Calculated properties

MgTaCo2 (Fm-3m) by WC → volume 13.3 Å³ per atom
monoclinic C5H12N2S (P2_1/c) by r2SCAN+D4 → volume 8.9 Å³ per atom; vs experiment: volume = 9.82 Å³/atom (293 K, diffraction)
orthorhombic La2Ni3 (Cmce) by LDA → volume 17.9 Å³ per atom; vs experiment: volume = 19.68 Å³/atom (diffraction)
orthorhombic CCr2 (Fddd) by r2SCAN → volume 8.8 Å³ per atom
Y2TiNb3Ge4 (C222) by PBEsol → volume 18.9 Å³ per atom
rhombohedral LaMg2O6Ta (R-3), under 2.5 GPa by r2SCAN → volume 12.7 Å³ per atom
trigonal Mg5S4Te2Zn (P3m1) by WC → volume 25.1 Å³ per atom
K2CdSnBr6 (R3) by HSE06 → volume 35.1 Å³ per atom
TaMnPd6 (P4/mmm), at 15 GPa by PET-OMat-S (machine-learned potential) → volume 14.3 Å³ per atom
MgZn2SeTe2 (Immm) by PBEsol → volume 22.2 Å³ per atom
tetragonal Co2Ge2U (I4/mmm), +1.6% equibiaxial strain in (001) by HSE06 (remark: doubtful) → volume 17.1 Å³ per atom; vs experiment: unstrained Co2Ge2U (I4/mmm): volume = 15.81 Å³/atom (diffraction)
monoclinic Bi4GeSnTe8 (Cm), uniaxial strain ∥ [010]: -1.5% by rev-vdW-DF2 → volume 33.3 Å³ per atom
orthorhombic FeNi2Pd3 (Cmmm) by PBEsol → volume 12.8 Å³ per atom
monoclinic C16F8I2 (P2_1/c), under 4 GPa by r2SCAN+D3(BJ)-ATM → volume 12.6 Å³ per atom; vs experiment: C16F8I2 (P21/c) at ambient pressure: volume = 15.33 Å³/atom (123 K, diffraction)
orthorhombic Be2Cd3Te5 (Imm2) by r2SCAN → volume 29.7 Å³ per atom
hexagonal O3TiZn by rigid-ion Morse (force field) → volume 10.4 Å³ per atom
monoclinic AlCo4GaLa4 (C2) by r2SCAN → volume 20.3 Å³ per atom
A15 AuZr3 by PBEsol → volume 20.2 Å³ per atom; vs experiment: volume = 20.64 Å³/atom (diffraction)
orthorhombic AuFO2 (C222_1) by SCAN+rVV10 → volume 13.3 Å³ per atom
rhombohedral AgSbSn2 (R-3m) by PBEsol → volume 25.3 Å³ per atom
MoPdTe4 (P21/c) by SevenNet-0 (machine-learned potential) → volume 24.9 Å³ per atom
tetragonal In2Se2SnTe2 (I-4m2) by PBEsol → volume 28.2 Å³ per atom
MoAs2 (Cmc21), -2% biaxial strain in the (001) plane by PET-OMat-S (machine-learned potential) → volume 16.8 Å³ per atom; vs experiment: unstrained MoAs2 (C2): volume = 16.77 Å³/atom (diffraction)
InBNP (C2/m) by rev-vdW-DF2 → volume 15.6 Å³ per atom
trigonal Al5CuIrTi (P3m1) by PBEsol → volume 15.3 Å³ per atom
cubic Ge2In2O7, +0.75% equibiaxial strain in (111) by PET-OMAD-S (machine-learned potential) → volume 10.6 Å³ per atom; vs experiment: unstrained Ge2In2O7 (C2/m): volume = 12.54 Å³/atom (diffraction)
Cu2CdSnS4 (Ama2) by MACE-MPA-0 (machine-learned potential) → volume 21.9 Å³ per atom
tetragonal HfTa7 (P4/mmm) by GAM → volume 18.8 Å³ per atom
C28F14S2 (P-1) by r2SCAN+D3(BJ) → volume 12.1 Å³ per atom
cubic CsPbBr3 (Pm-3m) by PBEsol → volume 40.4 Å³ per atom; vs experiment: volume = 40.45 Å³/atom (diffraction)
hexagonal Cu5Mo (P-62m) by r2SCAN → volume 12.2 Å³ per atom
trigonal Ga7InSe6Te2 (P3m1) by HSE06+D3 → volume 27.2 Å³ per atom